First-principles data

[PET-MAD-S 1.6+D3(BJ) (machine-learned potential)] Al₅InGa₂Te₂Se₆ in Pm: average volume per atom = 26.5 Å3/atom
[r²SCAN] Rh₈Co in I4/mmm (remark: not the ground state): average volume per atom = 13.5 Å3/atom
[r²SCAN] Ba3Au4 in Immm: average volume per atom = 31.8 Å3/atom
[r²SCAN] Cs2CuAuBr6 in I4/mmm: average volume per atom = 33.0 Å3/atom
[PBEsol] BaSrAgSbO₆ in I4̄: average volume per atom = 13.9 Å3/atom
[PET-OMat-S (machine-learned potential)] V₈Ir in I4/mmm: average volume per atom = 13.5 Å3/atom
[HSE06] K₄AgCl₅ in I4: average volume per atom = 29.9 Å3/atom
[r²SCAN] ramsdellite TiO₂ in Pnma: average volume per atom = 11.4 Å3/atom; vs experiment: volume 11.43 Å³/atom (diffraction)
[r²SCAN] Mg2CdO3 in Cc: average volume per atom = 13.1 Å3/atom
[PET-OMat-S (machine-learned potential)] RuCo₂Pt₂Al₅ in Amm2: average volume per atom = 13.3 Å3/atom
[PET-OMAD-S (machine-learned potential)] Hf2W2C3 in P-1: average volume per atom = 12.5 Å3/atom
[PBEsol] Ag2Sn3SiAs6 in P1: average volume per atom = 25.9 Å3/atom